Simulation summary

Q: What does LAK give for ScBiFe2O6 (R3) (spins ferromagnetic)?
A: The density of states within about 0.2 eV of the Fermi energy is 0.569 states/eV per atom, the degree of spin polarisation around EF is -28.45 % and the largest local spin magnetic moment μ_spin is 3.936 μ_B.

In the lab, unstrained CdO (rocksalt, Fm-3m) shows a highest zone-centre phonon of 262 cm⁻¹ (infrared measurements).
Task: estimate the PBEsol result for wurtzite cadmium oxide (+2% biaxial strain in the (11-20) plane) (remark: without LO-TO splitting).
Answer: ω_max(Γ) 439 cm⁻¹

As measured, HfO2 (P21/c) has a shear modulus of 109.2 GPa (powder, sonic resonance at room temperature). As measured, HfO2 (monoclinic, P21/c) has a Young's modulus of 246 GPa (ceramic, 298 K).
Task: estimate the PBEsol result for anatase hafnia (I4_1/amd).
Answer: Hill shear modulus 49.29 GPa, Young's modulus (Voigt–Reuss–Hill average) 136.5 GPa, single-crystal elastic constant C11 380.2 GPa, single-crystal elastic constant C12 107.2 GPa and single-crystal elastic constant C13 148.7 GPa

Q: What does SevenNet-0 (machine-learned potential) give for orthorhombic CdTiH3F3 (Pmmm) (+2.4% uniaxial strain along [010])?
A: The E_strain is 4.761 meV atom⁻¹ and the uniaxial tensile stress (negative in compression) is 3.423 GPa.

Task: estimate the PET-MAD-S 1.6 (machine-learned potential) result for trigonal W2MoO9 (P-3m1) (+1.5% biaxial strain in the (0001) plane, other dimensions held).
Answer: E_strain 8.613 meV atom⁻¹ and ⟨σ∥⟩ (tension positive) 6.624 GPa

In the lab, unstrained PtTe2 (P-3m1) shows a volume of 24.43 Å³/atom (diffraction).
Task: estimate the r²SCAN+rVV10 result for moncheite (platinum ditelluride) (+2% uniaxial strain along [0001]).
Answer: volume 25.4 A^3/atom

Task: estimate the CHGNet 0.3.0 (machine-learned potential) result for rutile (titanium dioxide) (-2% uniaxial strain along [100]).
Answer: E_strain 1.605 meV atom⁻¹ and uniaxial tensile stress (negative in compression) -2.322 GPa

Task: estimate the PBE result for tetragonal SnPb2Ge3 (I-4m2) (+1.5% biaxial strain in the (001) plane).
Answer: density of states within about 0.2 eV of the Fermi energy 0.165 states/eV per atom, E_strain 2.226 meV atom⁻¹ and ⟨σ∥⟩ (tension positive) 0.786 GPa